Simulation summary

Calculations on Ni24OsRu3Zn4 (space group Pm-3m) with r²SCAN yield a calculated density of 9.94 g/cc, an energy relative to competing phases of 50 meV atom⁻¹, a cohesive energy (E_coh) of 4.53 eV/atom and a Fermi-level density of states of 0.83 per eV per atom.

With r²SCAN, we obtain for delta′-NTi2 a calculated density of 4.83 g/cc, an energy relative to competing phases of 16 meV atom⁻¹, a cohesive energy (E_coh) of 6.16 eV/atom and a Fermi-level density of states of 0.41 per eV per atom. Experiment gives NTi2 (P42/mnm) a density of 4.91 g/cm³ (X-ray density).

Calculations on AuBNPtTi2 (space group P-3m1) with r²SCAN yield a ΔE_f of -1.09 eV/atom.

Calculations on NiAs-type MgTe (space group P6_3/mmc) with r²SCAN+rVV10 yield a calculated density of 4.85 g/cc, an energy relative to competing phases of 23 meV atom⁻¹ and a cohesive energy (E_coh) of 3.17 eV/atom. Measurements on MgTe (phase not stated) find a density of 3.86 g/cm³ (hexagonal) and a cohesive energy of 132 kcal/mol (four-coordinate structure).

Calculations on AlGaO3 (space group Pna2_1) with HSE06 yield a theoretical smallest direct band-gap energy E_g,dir of 5.44 eV and a theoretical band gap including spin-orbit coupling of 5.44 eV. Experimentally, AlGaO3 (alloy, R-3c) has a band gap of 6.45 eV (film, XPS energy-loss onset).

Calculations on Cs2Ge5Se7Y6 (001) (space group P1) with r²SCAN yield a surface energy of 0.22 J m⁻².

With r²SCAN, we obtain for IrZn (space group P-6m2) a theoretical bandgap of 0.00 eV.

With r²SCAN, we obtain for GaPtTi (space group P6_3/mmc) a ΔE_f of -0.89 eV/atom.